First-principles data

When Te-site S (STe) in tetradymite-type Bi2Se2Te (1 in every 7 substituted) is calculated with HSE06+D3(BJ), the computed largest energy gap near the Fermi level is 1.011 eV and the computed E_gap (HOMO-LUMO) is 1.011 eV. Experiment gives undoped Bi2Se2Te (alloy, R-3m) a band gap of 0.25 eV (ARPES at 10-80 K).
We ran DD-r2SCANH on Ga6P2As3Sb in Pmm2, orthorhombic and found that its computed largest energy gap near the Fermi level is 1.180 eV and its computed E_gap (HOMO-LUMO) is 1.180 eV.
We ran HSE06 on a neutral K-site vacancy (VK) in KNaHgTe2 in I-4m2, tetragonal (periodic cell with 25 atoms) and found that its computed largest energy gap near the Fermi level is 0.926 eV and its computed E_gap (HOMO-LUMO) is 0.000 eV.
We ran HSE06 on Cd3ZnSTe3 in Amm2, orthorhombic and found that its computed largest energy gap near the Fermi level is 0.848 eV and its computed E_gap (HOMO-LUMO) is 0.848 eV.
When In3Ga4P5As2 in R3m, rhombohedral is calculated with HSE06, the computed largest energy gap near the Fermi level is 1.087 eV and the computed E_gap (HOMO-LUMO) is 1.087 eV.
When Ag-site Cu (CuAg) in K2AuAgO4 in Pm, monoclinic (1 in every 4 substituted) is calculated with rMS-RPBEl, the computed largest energy gap near the Fermi level is 1.053 eV and the computed E_gap (HOMO-LUMO) is 1.053 eV.
We ran HSE06 on a neutral Ta-on-In antisite defect (TaIn) in InTaO4 in I4_1md, tetragonal (periodic cell with 24 atoms) (remark: doubtful: the moment doesn't fit the electron count, so bands are partly filled on this k-mesh) and found that its computed largest energy gap near the Fermi level is 2.934 eV, its computed E_gap (HOMO-LUMO) is 0.000 eV, its net spin magnetization integrated over the cell is 1.499 μB and its largest atomic spin magnetic moment is 0.758 μB.
We ran r2SCAN on a sheet of WMo3Se4Te4 and found that its computed largest energy gap near the Fermi level is 1.338 eV and its computed E_gap (HOMO-LUMO) is 1.338 eV.